HSE06@PBE gives rock-salt LiCl in Fm-3m (+3% biaxial strain in the (110) plane, other dimensions held) a computed smallest direct gap of 7.321 eV. In the lab, unstrained LiCl (rock-salt, Fm-3m) shows a band gap of 9.5 eV (approximate).
HSE06@PBE predicts that zinc-blende BN (+3% strain applied along the [110] axis) has a computed smallest direct gap of 10.04 eV. In the lab, BN (hexagonal (layered), P63/mmc) shows a smallest direct gap of 6.42 eV (film, 300 K, photocurrent excitation spectroscopy).
r2SCAN gives cubic perovskite CsCaF3 in No. 221 a computed smallest direct gap of 8.006 eV.
PBE0 gives beta-SiC (strained +5.4% in shear between [001] and [110]) a computed smallest direct gap of 6.049 eV. As measured, unstrained SiC (cubic, F-43m) has a smallest direct gap of 6.0 eV (300 K).
GW (G₀W₀@PBE) gives NaLi2Sb in No. 225 (under 7.5 GPa pressure) a computed smallest direct gap of 3.350 eV.
GW (G₀W₀@PBE) gives antifluorite Na2S (under 2 GPa pressure) a computed smallest direct gap of 4.475 eV.
PBEsol gives rhombohedral BaTiO3 (+3% strain along [0001], no Poisson relaxation) a computed smallest direct gap of 2.865 eV. As measured, unstrained BaTiO3 (tetragonal, P4mm) has a smallest direct gap of 3.05 eV (single crystal, 298 K, from k^2 extrapolation, optical absorption edge).
GW (G₀W₀@PBE) gives zinc-blende GaAs (strained +1.5% in shear between [110] and [001]) a computed smallest direct gap of 0.790 eV. Experiment gives unstrained GaAs (sphalerite, F-43m) a band gap of 1.42 eV (298 K).
GW (G₀W₀@PBEsol) gives rock-salt SrSe in No. 225 (+0.75% strain applied along the [001] axis) a computed smallest direct gap of 4.064 eV. Experimentally, unstrained SrSe (NaCl type, Fm-3m) has a smallest direct gap of 4.47 eV (single crystal, 2 K, direct gap at X point).
HSE06 gives ordered AlAs0.5Sb0.5 in No. 115 (+1.5% equibiaxial strain in (001), other strain components zero) a computed smallest direct gap of 1.300 eV.
PBEsol gives α-LiAlO2 in R-3m (+3.38% shear strain between [0001] and [1-100]) a computed smallest direct gap of 6.412 eV.
PBE0@PBE gives antifluorite Na2Se (+1% equibiaxial strain in (111), other strain components zero) a computed smallest direct gap of 3.568 eV.
PBE predicts that rock-salt CaSe in Fm-3m (+1% biaxial strain in the (001) plane) has a computed smallest direct gap of 3.005 eV. In the lab, unstrained CaSe (NaCl type, Fm-3m) shows a smallest direct gap of 4.9 eV (single crystal, 2 K, direct gap at X point).
HSE06@PBE predicts that ferroelectric NaNO2 (+0.5% biaxial strain parallel to (010)) has a computed smallest direct gap of 4.539 eV. In the lab, unstrained NaNO2 (Imm2) shows an optical gap of 3.14 eV (293 K).
PBE predicts that GaBAs2 in No. 115 (-3.6% strain along [110], no Poisson relaxation) (remark: doubtful: the gap is so narrow that the bands may be crossed or inverted) has a computed smallest direct gap of 0.606 eV.
GW (G₀W₀@PBE) predicts that alpha-Li2O (strained +2.25% in shear between [001] and [110]) has a computed smallest direct gap of 7.830 eV.
HSE06 gives ordered Sc0.5Ga0.5N in No. 166 a computed smallest direct gap of 4.277 eV.
GW (G₀W₀@PBE) predicts that B4 MgSe (under 1.5 GPa pressure) has a computed smallest direct gap of 4.215 eV. Experiment gives MgSe (zinc blende, F-43m) at ambient pressure a band gap of 4.05 eV (300 K).
HSE06@PBE predicts that ordered Mg0.25Zn0.75S in No. 121 has a computed smallest direct gap of 3.620 eV. In the lab, Mg0.25Zn0.75S (alloy, P63mc) shows a band gap of 3.95 eV (film, 300 K, optical transmission).
GLLB-SC predicts that delafossite CuGaO2 in No. 166 (under 2.5 GPa pressure) has a computed smallest direct gap of 3.052 eV. Measurements on CuGaO2 (Pna21) find an optical gap of 1.47 eV (at an unstated temperature, by diffuse reflectance, on a powder).
PBEsol gives cubic BAs in No. 216 (+2.4% biaxial strain parallel to (111)) a computed smallest direct gap of 2.936 eV. Experiment gives unstrained BAs (F-43m) a smallest direct gap of 4.12 eV (298 K, ellipsometry).
GW (G₀W₀@PBE) predicts that CsAu in No. 221 has a computed smallest direct gap of 2.391 eV.
HSE06@PBE predicts that ordered In0.5Ga0.5N in No. 115 has a computed smallest direct gap of 1.335 eV. In the lab, In0.5Ga0.5N (alloy, wurtzite, P63mc) shows a band gap of 1.75 eV (film, 295 K, optical absorption).
PBEsol gives TiSiO4 in No. 119 a computed smallest direct gap of 2.403 eV.